Simulation summary

HSE06 hybrid DFT gives Pt5Au [P4/mmm] (at 5 GPa) a density of states within about 0.2 eV of the Fermi energy of 0.654 states/eV per atom.

PBEsol+SOC predicts that WMoNiAl [F-43m] has a density of states within about 0.2 eV of the Fermi energy of 0.826 states/eV per atom.

GFN1-xTB (tight binding) predicts that trigonal Ti6O [P-31m] (uniaxial strain ε = +3.6% along [0001]) has an energy difference ΔE with respect to the unstrained lattice of 11.77 meV per atom and a stress along the uniaxial loading direction (positive for tension) of 5.801 GPa.

PET-OMat-S (machine-learned potential) gives monoclinic WTa2GeSi5 [C2] a bulk modulus of 186 GPa.

r2SCAN+D3(BJ) predicts that monoclinic Sn2ZrSe6 [C2/m] has a D_calc of 5.624 g/cc, a mean nearest-neighbour (NN) spacing of 2.695 Å, a lattice parameter along the a axis of 14.02 Å, a b of 3.806 Å, a lattice constant c of 9.219 Å and a cell angle beta (conventional cell) of 105.6 degrees.

r2SCAN+D3(BJ) gives tetragonal POBr [P4/nmm] a D_calc of 4.363 g/cc, a mean nearest-neighbour (NN) spacing of 2.301 Å, a lattice parameter along the a axis of 3.436 Å, a lattice constant c of 8.181 Å and a mean P-site bond distance (CN = 4) of 2.009 Å.

SOGGA11-X predicts that α-quartz silicon dioxide has a calculated bandgap of 9.64 eV. In the lab, SiO2 (P3221) shows a band gap of 9.0 eV (quartz, approximate).

HSE12s+SOC gives trigonal Ag2ScYGe2 [P3m1] a density of states within about 0.2 eV of the Fermi energy of 0.115 states/eV per atom.

optB86b-vdW predicts that CoIr2 [P-3m1] has a density of states within about 0.4 eV of the Fermi energy of 1.208 states/eV per atom, a DOS spin polarization near E_F of -13.39 % and a maximum local spin moment of 1.432 μB.

r2SCAN meta-GGA gives rhombohedral ordered Sn0.4Ge0.2Si0.4 [R-3m] (under biaxial strain of -0.8% in the (0001) plane) a strain perpendicular to the (0001) plane of 0.352 %.

PET-OMAD-S (machine-learned potential) gives MgYCu2 [Fm-3m] (remark: without LO-TO splitting) a highest Γ-point phonon frequency of 236 cm-1.

DFT (PBEsol) predicts that Na2LiS3 [Cm] has a formation energy of -0.85 eV/atom.

DFT (PBEsol) predicts that tetragonal TiKF2BrCl [I4/mmm] has a density of states within about 0.4 eV of the Fermi energy of 0.401 states/eV per atom, a DOS spin polarization near E_F of 96.12 %, an arithmetic mean of the Voigt and Reuss shear moduli of 22.79 GPa, a Young's modulus (Voigt–Reuss–Hill average) of 59.14 GPa, a max. Γ phonon freq. (computed cell) of 479.6 cm-1 and a maximum local spin moment of 0.774 μB.

DFT (PBEsol) predicts that monoclinic GaCdAgSe3 [Cm] (remark: without LO-TO splitting) has a highest Γ-point phonon frequency of 260 cm-1.

HISS predicts that In3Ga2P2Sb3 [C2] (-0.8% biaxial strain in the (010) plane) has a calculated E_g^dir of 1.333 eV, an energy difference ΔE with respect to the unstrained lattice of 1.114 meV per atom and an average of the two in-plane principal stresses (tension taken as positive) of -0.806 GPa.

SCAN+rVV10 gives cubic Mg3BaTe4 [Pm-3m] a V/N of 31.7 Å^3/atom.

rigid-ion Morse (force field) gives LiNbO3-type magnesium metatitanate [R3c] (uniaxial strain ε = +2% along [11-20]) a V/N of 10.4 Å^3/atom. In experiments on unstrained MgTiO3 (R-3), the volume is 10.25 Å³/atom (diffraction).

PBEsol0 gives In2GaN3 [P-3m1] (on the lattice of Sc2GaN3) a calculated E_g^dir of 3.072 eV.

PET-OMAD-S (machine-learned potential) gives monoclinic PbSnGe3Si3 [Pm] a bulk modulus of 60 GPa.

DFT (PBEsol) predicts that tetragonal MgCaTe2 [P-4m2] has a max. Γ phonon freq. (computed cell) of 251.4 cm-1.

BLYP predicts that Cs2AgRhF6 [Fm-3m] has an electron effective mass m* of 0.91 m₀.

PET-OMAD-S (machine-learned potential) predicts that Hf3TaN [Pm-3m] has an arithmetic mean of the Voigt and Reuss shear moduli of 73.91 GPa, a Young's modulus (Voigt–Reuss–Hill average) of 191.7 GPa, a C11 of 228.4 GPa, a C12 of 121.3 GPa, a C44 of 91.74 GPa and a Voigt-Reuss-Hill Poisson ratio ν_VRH of 0.297.

LDA (VWN) gives tetragonal Sn2HgNiY [I-4m2] a density of states within about 0.2 eV of the Fermi energy of 0.315 states/eV per atom.

DFT (PBEsol) predicts that monoclinic CuCoLaLi [C2] has a density of states within about 0.4 eV of the Fermi energy of 0.561 states/eV per atom and a max. Γ phonon freq. (computed cell) of 324.3 cm-1.

r2SCAN meta-GGA predicts that hexagonal Al2GaN3 [P63mc] (under biaxial strain of +0.5% in the (0001) plane) has an energy difference ΔE with respect to the unstrained lattice of 0.673 meV per atom and an average of the two in-plane principal stresses (tension taken as positive) of 2.345 GPa.

TASK gives trigonal Zn2KRbP2 [P-3m1] a hole eff. mass (directional harmonic avg.) of 0.252 m₀.

DFT (PBEsol) gives rhombohedral KGeBi [R3m] (remark: without LO-TO splitting) a highest Γ-point phonon frequency of 191 cm-1.

HSE06+D3(BJ) gives VCl2 [C2/m] a calculated bandgap of 4.10 eV.

r2SCAN+rVV10 predicts that rhombohedral TlSrSCl [R3m] has a lattice parameter along the a axis of 4.251 Å, a lattice constant c of 23.21 Å, a D_calc of 4.931 g/cc, a mean nearest-neighbour (NN) spacing of 2.958 Å and an average bond length from Sr to its 6 closest atoms of 2.935 Å.

DFT (PBEsol) predicts that rhombohedral ordered Mg0.75Zn0.25Se [R-3m] has a bulk modulus of 69 GPa.

TM predicts that B4P2AsSb [P-4m2] has a formation energy of -0.03 eV/atom.

DFT (PBEsol) predicts that tetragonal Al7PSb6 [I-4m2] has a hole eff. mass (directional harmonic avg.) of 0.193 m₀, an arithmetic mean of the Voigt and Reuss shear moduli of 30.41 GPa, a Young's modulus (Voigt–Reuss–Hill average) of 77.51 GPa, a C11 of 104.1 GPa and a C12 of 25.54 GPa.